formula; space group; case; theory; result; lab value
tetragonal Na2In2GeS6; No. 122; compare: mixture; LDA against the same mixture; formation energy with respect to competing phases (LDA) 50 meV per atom; -
orthorhombic Na2VF4; No. 55; -; r2SCAN+U; "maximum on-site magnetic moment 2.25 Bohr magnetons; saturation magnetisation μ_0M_s 0.00 T; magnetic energy difference ΔE = E_other − E_FM (lowest-energy other order) -12 meV per magnetic atom"; -
tetragonal RbGdTe4; No. 125; -; r2SCAN+rVV10; magnetic moment per atom 0.00 Bohr magnetons per atom; -
orthorhombic CsBeF3; No. 62; -; GGA-PBE; average volume per atom 19.7 A^3/atom; volume 18.54 Å³/atom (diffraction)
TiZn2; P6/mmm; -; r²SCAN; magnetic moment per atom 0.00 Bohr magnetons per atom; -
orthorhombic Zr2Cu; No. 70; -; r²SCAN; enthalpy of formation -0.11 eV/atom; Zr2Cu (I4/mmm): formation enthalpy -33 kJ/mol (by calorimetry)
Ni2Te; P4/nmm; -; r2SCAN+rVV10; magnetic moment per atom 0.00 Bohr magnetons per atom; -
cubic Ti6Ni16Ge7; No. 225; -; r²SCAN; "ρ_calc 8.01 g/cm3; decomposition energy (negative if stable) 30 meV per atom; crystal binding energy relative to isolated atoms 4.97 eV/atom; total density of states (TDOS) at E_F 0.59 per eV per atom"; -